First-principles data

At the DFT (r2SCAN) level, the (201) Sr3Mg2CdZn3Sb6 surface (Pnma) (remark: perhaps lowered by a distortion) shows a surface energy of 0.48 J/m².

According to DFT (r2SCAN), Sm5YN4 (P2/c) has a formation energy of -1.38 eV per atom.

At the r²SCAN+rVV10 level, trifluorosulfonium tetrafluoroborate (Pnma) shows a density of 2.64 g/cm³, an energy above competing phases of -33 meV/atom and a cohesive energy of 4.12 eV/atom.

At the DFT (r2SCAN) level, the (01-11) ScAlTeO6 surface (P321) (remark: may be polar) shows a surface energy of 1.41 J/m².

At the DFT (r2SCAN) level, Ba6PtGeBi (P-6) shows a volume of 38.9 Å³ per atom.

According to PBEsol, with HSE06's band energies, Na2PtH4 (I4/mmm) (carriers: electrons) has an electrons' density-of-states mass on HSE06's bands of 0.55 mₑ.

At the DFT (r2SCAN) level, the (101) TaIrAl surface (Cmcm) shows a surface energy of 2.36 J/m².

At the DFT (r2SCAN) level, MgZr3 (Pm-3m) shows a shear modulus of 42 GPa and a Young's modulus of 107 GPa.

At the r²SCAN+rVV10 level, SrAc2Si2O8 (R-3m) shows a static dielectric constant of 26.1.

According to r²SCAN+U, CrB4O6N (F-43m) has a largest atomic moment of 2.38 μB, a magnetisation of 0.00 T and a lead of parallel spins over the best other order of -9 meV per magnetic atom.

At the r²SCAN+rVV10 level, LiAgBeSiTe4 (I-4) shows a bulk modulus of 43 GPa.

According to r²SCAN+rVV10, CoSn3F3 (Im-3) has a net magnetic moment of 0.00 μB per atom.

At the r²SCAN+U level, LaTiAsO6 (P6_322) shows a shear modulus of 56 GPa and a Young's modulus of 149 GPa.

At the Boltzmann equation in the hybrid HSE06 level, Sr2Mn2OSe2F2 (I4/mmm) (remark: without scattering by spins) shows a ratio of the lattice thermal conductivity in HSE06 at 300 K in the best direction to that in the worst of 2, a lattice thermal conductivity in HSE06 at 300 K in the worst direction of 1.02 W/(m K) and a mean lattice thermal conductivity at 300 K by the Boltzmann equation in HSE06 of 1.69 W/(m K).

According to DFT (r2SCAN), the (101) Ir2Pt3P10 surface (Pc) (remark: may be polar) has a surface energy of 1.59 J/m².

When As2S3 (amorphous) is measured, the optical gap is 2.32 eV (298 K, Tauc gap). At the DD-r²SCANH with spin-orbit coupling level, arsenious sulfide (C2/c) shows a calculated band gap of 2.69 eV.

At the DFT (r2SCAN) level, the (101) Sc3TcC4 surface (Immm) shows a work function of 3.03 eV.

At the r²SCANh level, barium gallate (P-31m) shows a net magnetic moment of 0.00 μB per atom.

According to r²SCAN+rVV10, the (221) AlAs7 surface (P2_13) (remark: perhaps lowered by a distortion) has a surface energy of 0.34 J/m².

At the DFT (r2SCAN) level, La2HfTiO4N2 (P2_1) shows a density of 7.54 g/cm³, an energy above competing phases of 17 meV/atom and a cohesive energy of 7.03 eV/atom.

At the DFT (r2SCAN) level, the (010) surface of Cs2CrTe2 (Ibam) shows a surface energy of 0.12 J/m².

At the DFT (r2SCAN) level, Sr2Ir3O8 (C2/m) shows a shear modulus of 41 GPa and a Young's modulus of 111 GPa.

At the DFT (r2SCAN) level, Ti3N5 (P4/mmm) shows a volume of 10.5 Å³ per atom.

According to DFT (r2SCAN), Cu2In3Ga (P-4m2) has a density of 7.63 g/cm³, an energy above competing phases of 28 meV/atom, a cohesive energy of 3.02 eV/atom and a states at Fermi level of 0.31 per eV per atom.

As measured, Hg2GeTe4 (I-4) has a band gap of 0.4 eV (polycrystal, Goldsmid-Sharp estimate from the measured Seebeck maximum). According to hybrid DFT (HSE06), Hg2GeTe4 (Pc) has a calculated band gap of 0.84 eV.

Measurements on Si2Te3 (P-31c) find a formation enthalpy of -18.6 kcal/mol (298 K). According to r²SCAN+rVV10, silicon sesquitelluride (P-31m) has a formation energy of -0.07 eV per atom.

At the DFT (r2SCAN) level, K2Cu3O2I (R-3m) shows a formation energy of -1.00 eV per atom.

At the DFT (r2SCAN) level, the (10-1) Cu2ZrTe2Se surface (C2/m) shows a surface energy of 0.28 J/m².

At the DFT (r2SCAN) level, NaLiB2C2 (P63/mmc) shows an electronic permittivity by r2SCAN of 8.57.

According to DFT (r2SCAN), Sc4MgAg3 (Pmmm) has a phonon-limited resistivity at 300 K along the best direction in r2SCAN of 31.03 μΩ cm.

According to DFT (r2SCAN), Sc3SiSe2 (C2/c) has a formation energy of -1.54 eV per atom.

According to DFT (r2SCAN), stannite-type AZTS has a volume of 22.9 Å³ per atom.